Computed values

| Crystal | Symmetry | System | measured | Theory | Result |
|---|---|---|---|---|---|
| CdTe | P6_3mc, #186 | - | CdTe (F-43m): volume = 34.01 Å³/atom (diffraction) | DFT (PBEsol) | V/N 34.3 Å^3/atom |
| RuNi2Si6 | P-3m1 | - | - | r2SCAN meta-GGA | N(E) within ~0.2 eV of EF 0.228 states/eV per atom |
| GaAlNAs | Pmm2, #25 | - | - | DFT (PBEsol) | V/N 16.0 Å^3/atom |
| cadmoselite (CdSe) | - | - | band gap = 1.74 eV (300 K) | PW91 | calculated E_gap 0.67 eV |
| NbTiMoN3 | Amm2, #38 | - | - | LAK | calculated E_gap 0.00 eV |
| SnGeS4 | - | two-dimensional structure | - | SCAN | calculated E_gap 1.22 eV |
| rutile-type ZrO2 | P42/mnm | - | ZrO2 (monoclinic, P21/c): smallest direct gap = 5.3 eV (electron energy loss spectroscopy) | optB88-vdW | calculated Eg (direct) 3.565 eV |
| LaYSc2O6 | Cm | - | - | DFT (PBEsol) | V/N 13.0 Å^3/atom |
| L12 ScPd3 | Pm-3m | - | - | PET-OMat-S (machine-learned potential) | lowest optical phonon frequency at Γ (imaginary shown as negative) 127.0 cm^-1 |
| Si2GeSn | P3m1, #156 | (11-20) in-plane biaxial strain of +2.4% | - | r2SCAN meta-GGA | N(E) within ~0.2 eV of EF 0.182 states/eV per atom; total energy per atom referenced to zero strain 11.02 meV atom⁻¹; average in-plane stress (σxx + σyy)/2 (tensile > 0) 3.202 GPa |
| LaCu2InO4 | C2/m, #12 | +2% equibiaxial strain in (001), other strain components zero | - | DFT (PBE) | calculated Eg (direct) 0.949 eV |
| Al2Cu | I4/mcm, #140 | at a pressure of 9 GPa | - | DFT (PBE) | N(E) within ~0.2 eV of EF 0.325 states/eV per atom |